Computed values

rhombohedral magnesium aluminum oxide (MgAl2O4) in R3m; SCAN (remark: doubtful: it includes the strain energy of another functional's geometry); ΔHf: -3.32 eV atom⁻¹; vs experimental value: MgAl2O4 (Fd-3m): formation enthalpy = -2310.4 kJ/mol, or -3.4208 eV/atom (298 K)
TiRuCN in P-3m1; optB88-vdW; ΔHf: -0.32 eV atom⁻¹
monoclinic ordered CaHf0.5Zr0.5P2 in P2/m; LAK (remark: doubtful: it includes the strain energy of another functional's geometry); ΔHf: -1.40 eV atom⁻¹
tetragonal Zr-Ga compound Zr2Ga in I4/mcm; LDA; ΔHf: -0.53 eV atom⁻¹; vs experimental value: formation enthalpy = -160 kJ/mol (give or take 0.022, by direct synthesis calorimetry)
tetragonal lanthanum gold antimonide (La2AuSb) in P4/mmm; r²SCAN; ΔHf: -1.03 eV atom⁻¹
tetragonal Sr-Mg-Sn compound SrMgSn3 in I-4m2; vdW-DF3-opt1; ΔHf: -0.37 eV atom⁻¹
monoclinic ordered RhAsSe0.75S0.25 in Cm; MACE-MPA-0+D3(BJ) (machine-learned potential); ΔHf: -0.62 eV atom⁻¹
trigonal Ti-W compound Ti4W5 in P-3m1; r2SCAN+SOC; ΔHf: 0.05 eV atom⁻¹